First-principles data

When OsGa2 (Fddd, No. 70) is calculated with r2SCAN, the electric field gradient (EFG) Vzz at osmium nuclei is -10.5 ×10²¹ V/m², the asymmetry parameter of the electric field gradient at Os is 0.01, the size of the Os NMR quadrupolar coupling CQ is 217 MHz and the highest-frequency Os NQR line is 109 MHz. When electrons in ZnS (P3m1) is calculated with r2SCAN + spin-orbit coupling, the thermopower at 900 K for a doping level of 1e+18 cm⁻³ is -429 μV K⁻¹, the thermopower at 900 K for a doping level of 1e+19 cm⁻³ is -237 μV K⁻¹ and the thermopower at 900 K for a doping level of 1e+20 cm⁻³ is -90 μV K⁻¹. When KNa2CeCl8 (P2/m, No. 10) is calculated with r2SCAN+rVV10 shifted to the HSE06 gap, the direct absorption coefficient at 589 nm is 25 per μm. We ran r2SCAN + spin-orbit coupling on CrNiB3 (Cmcm) and found that its magnetocrystalline anisotropy coefficient is 0.017 MJ/m³ and its magnetocrystalline anisotropy energy is 0.0041 meV per magnetic atom. When Ba2YBiO6 (R-3) (at 300 K) is calculated with r2SCAN, the frequency at 50% cumulative lattice thermal conductivity for 100 nm grains is 112 1/cm and the frequency at 90% cumulative lattice thermal conductivity for 100 nm grains is 302 1/cm. We ran r2SCAN on the 189Os Mössbauer spectrum of Li3OsCl8 (C222) and found that its nuclear quadrupole coupling constant of osmium is -7.08 mm/s, its electric field gradient (EFG) Vzz at osmium nuclei is -9.94 ×10²¹ V/m² and its asymmetry parameter of the electric field gradient at Os is 0.13. When Ti5Co4Au (P4/mmm, No. 123) is calculated with r2SCAN + spin-orbit coupling, the magnetocrystalline anisotropy coefficient is 0.82 MJ/m³, the magnetocrystalline anisotropy energy is 0.18 meV per magnetic atom, the anisotropy field Ba is 5.6 T, the magnetic hardness parameter κ is 2.74 and the theoretical (BH)_max is 27 kJ/m³. We ran r2SCAN on Sr2IrO5 (Pnma, No. 62) and found that its electric field gradient (EFG) Vzz at iridium nuclei is -16.4 ×10²¹ V/m², its asymmetry parameter of the electric field gradient at Ir is 0.15, its size of the Ir NMR quadrupolar coupling CQ is 324 MHz and its highest-frequency Ir NQR line is 162 MHz. We ran HSE06 + spin-orbit coupling on the interface of GaAs with InxAl1−xP (x = 0.5) on a (110) GaAs substrate and found that its conduction band discontinuity ΔEc (positive if higher in In0.5Al0.5P) is 0.185 eV. Experimentally, the interface of GaAs with In0.5Al0.5P has a conduction band offset of 0.31 eV (In0.5Al0.5P's edge is the higher). We ran HSE06 + spin-orbit coupling on holes in LaYCu2O4 (P-3m1, No. 164) and found that its peak τ-scaled power factor σS²/τ at 300 K is 31 ×10¹⁰ W/(m K² s), its peak τ-scaled power factor σS²/τ at 600 K is 55 ×10¹⁰ W/(m K² s) and its peak τ-scaled power factor σS²/τ at 900 K is 66 ×10¹⁰ W/(m K² s). When MoPd12In3 (P4/mmm, No. 123) is calculated with r2SCAN, the Curie temperature TC is 89 K. When HfFe6Ge6 (P6/mmm) is calculated with r2SCAN + spin-orbit coupling, the Fe orbital magnetic moment (spin quantization axis along c) is 0.062 μB and the orbital moment per Fe atom (M ∥ a) is 0.067 μB. We ran r2SCAN+rVV10 with HSE06 band edges on the Cd(i) defect in MgCd2Te3 (Cc, No. 9) (growth conditions most conducive to defect formation) (remark: further charges may be stable) and found that its defect formation energy ΔHD,q (q = +2, EF = EV) is -1.09 eV, its defect formation energy ΔHD,q (q = +1, EF = EV) is 0.53 eV and its defect formation energy ΔHD,q (q = 0, EF = EV) is 2.02 eV. We ran r2SCAN + spin-orbit coupling on NiVTe (P-3m1, No. 164) and found that its Te orbital magnetic moment (spin quantization axis along c) is 0.001 μB, its orbital moment per V atom (M ∥ a) is 0.011 μB and its orbital moment per Te atom (M ∥ a) is 0.002 μB. We ran r2SCAN on the 193Ir Mössbauer spectrum of NiIrSn4 (P4/mmm, No. 123) and found that its nuclear quadrupole splitting of Ir is 0.73 mm/s, its electric field gradient (EFG) Vzz at iridium nuclei is 4.72 ×10²¹ V/m² and its asymmetry parameter of the electric field gradient at Ir is 0.00. When Mg on Sc's site in Sm2CoScO6 (P21/c) (in the growth that favours it most) is calculated with r2SCAN with HSE06 band edges (remark: further charges may be stable), the formation energy ΔEf with the Fermi level at the center of the bandgap is -0.43 eV. We ran r2SCAN + spin-orbit coupling on Ti3Ni12Zn (P4/mmm) and found that its magnetocrystalline anisotropy coefficient is 0.021 MJ/m³ and its magnetocrystalline anisotropy energy is 0.024 meV per magnetic atom. We ran r2SCAN + spin-orbit coupling on TaCr3Al2C2 (P3m1, No. 156) and found that its Ta orbital moment for magnetization along [0.50 1 0.03] is -0.020 μB and its orbital magnetic moment of tantalum with spins along [1 2 −3] is 0.001 μB. When Bi(0001) on NaCl(001) (rock salt structure) is calculated with r2SCAN+rVV10, the interfacial distance is 3.33 angstrom. We ran r2SCAN on Zr2PtSi (Amm2) and found that its electric field gradient (EFG) Vzz at platinum nuclei is 15.8 ×10²¹ V/m², its asymmetry parameter of the electric field gradient at Pt is 0.85, its electric field gradient (EFG) Vzz at silicon nuclei is 0.37 ×10²¹ V/m² and its asymmetry parameter of the electric field gradient at Si is 0.20. We ran r2SCAN on HfRhPtAl (I-4m2, No. 119) and found that its electric field gradient (EFG) Vzz at platinum nuclei is -5.94 ×10²¹ V/m² and its asymmetry parameter of the electric field gradient at Pt is 0.00. We ran r2SCAN with HSE06 band edges on Hf on Nb's site in Nb2O5 (P1) (site 1a at 0.94 0.35 0.53, in the growth that favours it most) (remark: further charges may be stable) and found that its formation energy ΔEf with the Fermi level at the center of the bandgap is 1.18 eV. When holes in BaMg5Si3 (Cmcm) is calculated with r2SCAN + spin-orbit coupling (remark: The undoped crystal's own electrons and holes change the coefficient by 10 μV/K or more up to 10¹⁹ per cm³ at 300 K, up to 10²⁰ at 600 K and up to 10²⁰ at 900 K, and the second set's often at heavier doping and lower temperature too. Those values, of which some even have their sign reversed, hang on the overlap, and on giving electrons and holes the same relaxation time. r2SCAN can close a real gap. HSE06 gives these bands a gap of 0.07 eV), the thermopower at 900 K for a doping level of 1e+18 cm⁻³ is -8 μV K⁻¹ and the thermopower at 900 K for a doping level of 1e+19 cm⁻³ is -1 μV K⁻¹. We ran r2SCAN + spin-orbit coupling on MgCo2Ge (Fm-3m, No. 225) and found that its Co orbital magnetic moment (spin quantization axis along c) is 0.042 μB. We ran r2SCAN+rVV10 on the 193Ir Mössbauer spectrum of IrSbXeF12 (Cc) and found that its nuclear quadrupole splitting of Ir is 3.22 mm/s, its electric field gradient (EFG) Vzz at iridium nuclei is 19.5 ×10²¹ V/m² and its asymmetry parameter of the electric field gradient at Ir is 0.67. When BaCu2S2 (Pnma, No. 62) is calculated with GW (G0W0@r2SCAN), the calculated smallest valence-to-conduction band separation at the same k-point is 2.18 eV, the calculated Eg^SOC is 2.15 eV and the calculated smallest same-k valence-to-conduction gap with SOC is 2.17 eV. In the lab, it shows a band gap of 2.3 eV (α). When NaPt2Ga2 (P4/mbm, No. 127) is calculated with r2SCAN, the visible light transmission (VLT) through a 10 nm film is 33 %. We ran r2SCAN+rVV10 on AuS3Br (P1) and found that its electric field gradient (EFG) Vzz at gold nuclei is -41.9 ×10²¹ V/m², its asymmetry parameter of the electric field gradient at Au is 0.21, its size of the Au NMR quadrupolar coupling CQ is 554 MHz and its highest-frequency Au NQR line is 279 MHz. We ran r2SCAN on V4Rh5Pt4 (I4/m, No. 87) and found that its Curie–Weiss θ is 169 K. We ran r2SCAN + spin-orbit coupling on Cr2Fe3Al3 (Immm, No. 71) and found that its orbital moment per Cr atom (M ∥ a) is -0.005 μB and its Cr orbital magnetic moment (spin quantization axis along c) is -0.006 μB. We ran r2SCAN on the 193Ir Mössbauer spectrum of CrIr2Al8 (Immm, No. 71) and found that its nuclear quadrupole splitting of Ir is -2.67 mm/s, its electric field gradient (EFG) Vzz at iridium nuclei is -16.1 ×10²¹ V/m² and its asymmetry parameter of the electric field gradient at Ir is 0.69. When Cs3Cu2I5 (Pnma, No. 62) (r2SCAN+rVV10 optimized structure) is calculated with G0W0 and the Bethe-Salpeter equation, for the lowest exciton, which may be dark or indirect, the calculated Eg (optical) is 3.90 eV. When it is measured, the optical gap is 4.1 eV (300 K, lowest peak of the photoluminescence excitation spectrum).